DFT results

Ag1 Al1 Se1 Te1 in I212121; PET-MAD-S 1.6 (machine-learned potential); volume: 27.6 Å3/atom
As2 In7 P5 in R3m; PET-MAD-S 1.6 (machine-learned potential); Voigt–Reuss–Hill shear modulus: 27.81 GPa; Young's modulus (Voigt–Reuss–Hill average): 72.60 GPa; second-order elastic constant C11: 105.9 GPa; second-order elastic constant C12: 43.73 GPa; second-order elastic constant C13: 36.66 GPa; second-order elastic constant C33: 113.6 GPa
Rb1 Sb1 Te2 in R-3m; r²SCAN; volume: 37.7 Å3/atom
Ga2 S1 Sb2 Se1 Te4 in P2/m; rVV10; volume: 29.0 Å3/atom
AlPS4 in I-4, -1% biaxial strain in the (001) plane; r2SCAN+D4; volume: 21.9 Å3/atom; vs expt.: unstrained AlPS4 (P222): volume 23.99 Å³/atom (diffraction)
Bi1 Se3 Si1 in R-3; BEEF-vdW; volume: 30.5 Å3/atom
CaLaIrCu in Amm2; vdW-DF3-opt1; theoretical bandgap: 0.00 eV
Br1 Cl5 Ga1 Lu1 Rb2 in P1; DFT-LDA (remark: doubtful: it includes the strain energy of another functional's geometry); formation energy per atom: -1.96 eV per atom